Simulation summary

La$_{5}$BaSb$_{2}$Te$_{4}$ (space group P4/mmm, tetragonal) was studied in r²SCAN+rVV10, where its net magnetic moment μ equals 0.0 Bohr magnetons per atom.
The (110) surface of magnesium scandium indium sulfide Mg$_{4}$Sc$_{5}$In$_{3}$S$_{16}$ (space group P2, monoclinic) was studied in r²SCAN+rVV10, where its surface formation energy equals 0.7 J/m2.
The (1-11) surface of Pb7SnTe8 (space group P-1) was studied in r²SCAN+rVV10, where its surface formation energy equals 0.4 J/m2.
the gallium titanium niobium oxide GaTi$_{14}$NbO$_{32}$ (space group I$\bar{4}$m2, tetragonal) (spin-paired calculation) was studied in r²SCAN+U, where its volume equals 12 Å³ per atom.
YCCl (space group C2/m, monoclinic) was studied in rev-vdW-DF2, where its net magnetic moment μ equals 0.0 Bohr magnetons per atom.
Within r²SCAN, ScGe3 (space group Cmcm) is found to have a ΔE$_{f}$ of -0.4 eV/atom.
Within HSE06, BiSbO4 (space group Pnna) is found to have a net magnetic moment μ of 0.0 Bohr magnetons per atom.
Within r²SCAN, AlCuTeS (space group Cc, monoclinic) is found to have a mass density of 4.62 g/cm3, an E$_{compound}$ − E$_{competing}$ phases of 45 meV atom⁻¹ and a cohesion energy of 3.83 eV/atom.
Within r²SCAN, the hexagonal ZrO(10$\bar{1}$1) surface (space group P$\bar{6}$2m, hexagonal) is found to have a work function φ of 3.1 eV.
Within r²SCAN, intermetallic MoCo$_{2}$Zn (space group Fm$\bar{3}$m, cubic) is found to have a net magnetic moment μ of 0.5 Bohr magnetons per atom.
the intermetallic Sc$_{7}$Pd$_{40}$AlSn$_{8}$(001) surface (space group I4/mmm, tetragonal) was studied in r²SCAN, where its surface formation energy equals 1.5 J/m2.
the barium praseodymium lutetium oxide BaPr$_{2}$Lu$_{2}$O$_{7}$ (space group P2$_{1}$, monoclinic) was studied in r²SCAN, without spin-orbit coupling, averaged at 300 K, over all directions, where its average effective mass of holes equals 2.48 m₀.
Within r²SCAN+rVV10, the (10$\bar{1}$0) surface of scandium ruthenium telluride Sc$_{6}$RuTe$_{2}$ (space group P$\bar{6}$2m, hexagonal) is found to have a surface formation energy of 0.9 J/m2.
Within r²SCAN, Ca3PbSe4 (space group P2/c) is found to have a net magnetic moment μ of 0.0 Bohr magnetons per atom.
The (0001) surface of KNbO2 (space group P63/mmc) was studied in r²SCAN, where its E$_{vac}$ − E$_{VBM}$ equals 2.7 eV.
Within HSE06, ZnCu$_{3}$LiSi$_{2}$S$_{7}$ (space group P1, triclinic) is found to have a ΔE$_{f}$ of -0.8 eV/atom.
Ba$_{3}$C$_{11}$O$_{2}$ (space group C2/m, monoclinic) was studied in r²SCAN, where its average surface energy of the equilibrium crystal shape equals 0.60 J/m2, its surface area fraction of the dominant form on the equilibrium crystal shape equals 68 %, its equilibrium crystal shape (ECS) flatness equals 6, its elongation of the Wulff polyhedron equals 1.03, its particle sphericity from the Wulff construction equals 0.57 and its formation energy of a 5-nanometer particle equals -0.621 eV/atom.
Within r²SCAN, Ti$_{4}$NaSiN$_{3}$ (space group Cmcm, orthorhombic) is found to have a volume of 13 Å³ per atom.
ilmenite NaSbO$_{3}$ (space group R$\bar{3}$, rhombohedral) was studied in r²SCAN, where its volume equals 13 Å³ per atom. Experimentally, it has a volume of 12.92 Å³/atom (diffraction).
Within r²SCAN+rVV10, HgS8 (space group P1) (no spin) is found to have a ΔE$_{f}$ of 0.1 eV/atom.
Within r²SCAN, Zr$_{3}$AlGeSiSe$_{3}$ (space group Pm, monoclinic) is found to have a mass density of 6.16 g/cm3, an E$_{compound}$ − E$_{competing}$ phases of 8 meV atom⁻¹, a cohesion energy of 5.25 eV/atom and a density of states at the Fermi energy of 0.17 per eV per atom.
Within r²SCAN+rVV10, InSbO$_{4}$ (space group I4$_{1}$md, tetragonal) is found to have a net magnetic moment μ of 0.0 Bohr magnetons per atom.
Al$_{2}$LiSbTe$_{2}$ (space group I$\bar{4}$m2, tetragonal) was studied in HSE06+D3, where its net magnetic moment μ equals 0.0 Bohr magnetons per atom.
Within r²SCAN, Sc$_{2}$TeSe (space group R$\bar{3}$m, rhombohedral) is found to have a volume of 23 Å³ per atom.
Within r²SCAN, intermetallic BaYPd$_{2}$ (space group Pmmn, orthorhombic) is found to have a ΔE$_{f}$ of -0.7 eV/atom.
the calcium manganese oxide CaMn$_{2}$O$_{4}$ (space group Fdd2, orthorhombic) (compare: structure) was studied in LDA, where its V$_{LDA}$ equals 11.05 Å³ per atom, its formation energy in the local density approximation equals -2.258 eV/atom and its largest magnetic moment on any atom from DFT-LDA equals 2.82 μB. When CaMn2O4 (Pbcm) is measured, the volume is 10.82 Å³/atom (20 K, diffraction).
Within G0W0 with the Bethe-Salpeter equation (from r²SCAN), CsBa$_{3}$CN$_{5}$F$_{4}$ (space group Cmme, orthorhombic) is found to have a calculated optical bandgap at the G0W0/BSE level of 4.36 eV, a lowest direct exciton energy (G0W0+BSE) of 4.36 eV and a calculated excitonic binding energy entering the optical bandgap of 1.26 eV.
Na4Al3Ge3O12(NO2) (space group Cc) was studied in HSE06, where its calculated bandgap energy equals 4.9 eV.
Within HSE06+D3, the magnesium indium iodide MgInI$_{3}$ (space group R$\bar{3}$, rhombohedral) is found to have a calculated bandgap energy of 2.6 eV.
Within HSE06, Ti7Ge16O45(TeO3) (space group P1) is found to have a mass density of 4.20 g/cm3.
Within r²SCAN, Sc2MoO6 (space group P2/c) is found to have a modulus of elasticity in shear of 75 GPa and an E-modulus of 198 GPa.
Within r²SCAN, the zirconium iridium carbide Zr$_{3}$Ir$_{2}$C$_{2}$ (space group R$\bar{3}$m, rhombohedral) is found to have a ΔE$_{f}$ of -0.6 eV/atom.